Calculated properties

According to HSE06, rock-salt HfN [Fm-3m] (+2.4% uniaxial strain along [111]) has a computed band gap Eg of 0.00 eV. As measured, unstrained HfN (Fm-3m) has a band gap of 0 eV (a metal, no gap).

According to PBEsol, ZrTiO4 [Pmmm] (+1.2% uniaxial strain along [010]) has a computed band gap Eg of 1.90 eV. Experimentally, unstrained ZrTiO4 (alloy, Pbcn) has a band gap of 3.65 eV (diffuse reflectance at room temperature).

At the GW (G0W0 from HSE06) level, SnHfPb2O6 [Fm-3m, no. 225] shows a computed band gap Eg of 3.47 eV.

According to HSE06, Bi4Sc2Ba3 [C2/m, no. 12] (+0.75% biaxial strain in the (100) plane) has a computed band gap Eg of 0.80 eV.

According to GW (G0W0 from r2SCAN), Ge3SiC4 [P-6m2] (+2% uniaxial strain along [11-20]) has a computed band gap Eg of 2.09 eV.

At the HSE06 level, BaRuO3 [P21/m] shows a computed band gap Eg of 1.45 eV.

At the GW (G0W0 from PBE) level, CO2 (carbon dioxide) [P4_2/mnm, no. 136] (at 4 GPa) shows a computed band gap Eg of 10.14 eV.

At the PBEsol level, Mn4PAs3 [Pm] (+2.4% uniaxial strain along [001]) shows a computed band gap Eg of 0.00 eV.